Calculations on HfRe in #227 with DFT (r2SCAN) yield a density ρ of 17.73 g cm⁻³, an energy relative to competing phases of 227 meV/atom, a cohesive energy (E_coh) of 7.08 eV per atom and a N(E_F) of 0.74 per eV per atom.
With an optimally tuned hybrid (PBE-based), we obtain for CdTc2O7S in #156 a short-range HFX fraction α_SR (tuned) of 33.1 % and a quadratic spread of the Wannier function used to tune the functional of 4.29 Å².
With r2SCAN+rVV10, we obtain for Mo2PoSe4 in P-3m1 a ΔH_f of -0.60 eV per atom.
With DFT (r2SCAN), we obtain for TlIn2Cl3 in Cmcm a m*_e along the lightest axis of 0.22 m0, a heaviest principal electron mass of 0.39 m0, an electron density-of-states effective mass of 0.53 m0, an energy separation to the next conduction band at the CBM of 1.24 eV, a minimum interband spacing to the next-higher band over near-edge electron states of 0.56 eV and a smallest principal effective mass of holes of 0.25 m0.
With DFT (r2SCAN), we obtain for Sr2GeO4 in Pna21 a ΔH_f of -2.73 eV per atom.
With optB86b-vdW, we obtain for BiAlTe in #166 a ΔH_f of -0.19 eV per atom.
With hybrid DFT (HSE06), we obtain for Tl4SnS4 in #14 a computed direct band gap of 2.24 eV. In the lab, it shows a band gap of 1.31 eV.
With rev-vdW-DF2, we obtain for SnCl2F2 in #71 a volume per atom of 24.1 Å^3/atom.
Calculations on K3Pt2Tl3 in #189 with r2SCAN+rVV10 yield a ΔH_f of -0.13 eV per atom.
With DFT-PBEsol, we obtain for GdRh3B2 in #191 a mean linear thermal expansion coefficient at room temperature (full QHA, PBEsol) of 10.4 10⁻⁶/K and a PBEsol share of the thermal expansion from γ > 0 modes offset by γ < 0 modes at room temperature of 0.0 %.
With isotropic Eliashberg theory in PBEsol, we obtain for CsPtPb in #11 a T_c (isotropic Migdal–Eliashberg) of 0.4 K.
Calculations on LiSrP in #129 with DFT (r2SCAN) yield a magnetic moment of 0.00 Bohr magnetons per atom.
With r2SCAN, averaged at 300 K, we obtain for perovskite SrCeO3 an average hole effective mass of 3.36 m0.
Calculations on TaCoGe in #62 with DFT (r2SCAN) yield a density ρ of 12.56 g cm⁻³, an energy relative to competing phases of 111 meV/atom, a cohesive energy (E_coh) of 5.88 eV per atom and a N(E_F) of 0.22 per eV per atom.
Calculations on PbBi2O4 in #15 with DFT-PBE yield a volume per atom of 20.6 Å^3/atom.
Calculations on Sc4N2S3 in C2/m with r2SCAN+rVV10 yield a ΔH_f of -2.18 eV per atom.
Calculations on HgSbO3 in #162 with hybrid DFT (HSE06) yield a volume per atom of 18.3 Å^3/atom.
Calculations on LiNiB in #63 (nonmagnetic calculation) with DFT (r2SCAN) yield a computed electronic band gap of 0.00 eV.
With hybrid DFT (HSE06), we obtain for Cs3Ag3Sb2 in #166 a computed electronic band gap of 1.78 eV.
With PET-MAD, harmonic (on a structure that the potential relaxed and DFT didn't), we obtain for NbP in #187 a lowest Γ-point optical phonon frequency from a machine-learned potential (negative if imaginary) of 344 cm⁻¹, a highest Γ-point phonon frequency without LO-TO splitting (machine-learning potential) of 351 cm⁻¹, a lowest phonon frequency at cell-doubling wavevectors from a machine-learning potential (negative if imaginary) of 144 cm⁻¹, a largest imaginary phonon frequency from a machine-learning potential (given as negative, 0 if none) of 0 cm⁻¹, a highest phonon frequency from a machine-learned interatomic potential of 392 cm⁻¹ and a ⟨ω_ph⟩ (ML potential) of 256 cm⁻¹. Measurements on NbP (non-centrosymmetric body-centred tetragonal (NbAs type), I41md) find a highest zone-centre phonon of 389.2 cm⁻¹ (single crystal, 300 K, polarized micro-Raman).
Calculations on Li2Si6O13 in #5 with r2SCAN+rVV10 yield a lowest Γ-point optical vibrational wavenumber of 52 cm⁻¹ and an ω_max(Γ) with LO–TO splitting of 1245 cm⁻¹.
With r2SCAN+rVV10, we obtain for Rb2TeS2 in #44 a volume per atom of 31.4 Å^3/atom.
Calculations on Li5NdB16O28 in P1 with r2SCAN, at 300 K with vibrations yield a V(300 K) from r2SCAN with phonon contributions of 9.79 Å^3/atom.
With DFT (r2SCAN), we obtain for LiAlC in #166 a ΔH_f of -0.23 eV per atom.